First-principles data

LaThB₂N₂ (C2/m, #12) / r²SCAN / volume per atom: 13.8 Å^3/atom
AlB2-type ScB₂ (P6/mmm, #191) / r²SCAN / volume per atom: 10.1 Å^3/atom; vs experiment: volume = 10.08 Å³/atom (diffraction)
NbWNO7 (Imm2) / r2SCAN+D4 / volume per atom: 12.2 Å^3/atom
CsPCl₆ (R3̄, #148) / r2SCAN+rVV10 / volume per atom: 26.3 Å^3/atom
Ba₄Pb₃ (I4̄3d, #220) / r2SCAN+rVV10 / volume per atom: 42.2 Å^3/atom
Sr2CdSbP (Cmc21) / r2SCAN+rVV10 / volume per atom: 30.0 Å^3/atom
RbTe4 (P21/c) / r2SCAN+rVV10 / volume per atom: 39.8 Å^3/atom
CsHgSb (P4/nmm, #129) / optB86b-vdW / volume per atom: 37.0 Å^3/atom
Cs₂SrCdBr₆ (P3̄m1, #164) / r²SCAN / volume per atom: 39.2 Å^3/atom
NH₄Na₂I₃ (Imm2, #44) / r²SCAN / volume per atom: 23.6 Å^3/atom
In₁₁Ta₄F₂₄ (P1̄, #2) / r2SCAN+rVV10 / volume per atom: 18.0 Å^3/atom
Ra2ZnN2 (I4/mmm) / r2SCAN+rVV10 / volume per atom: 24.0 Å^3/atom
ordered ZnTe₀.₅S₀.₅ (I4̄2d, #122) / r²SCAN / volume per atom: 23.7 Å^3/atom
CaTiN₂ (Pmmn, #59) / r²SCAN / volume per atom: 13.3 Å^3/atom; vs experiment: volume = 13.41 Å³/atom (293 K, diffraction)
Na₄Li₂Te₅ (Imm2, #44) / r²SCAN / volume per atom: 28.9 Å^3/atom
AuGaS₂ (C222, #21) / GGA-PBE / volume per atom: 21.8 Å^3/atom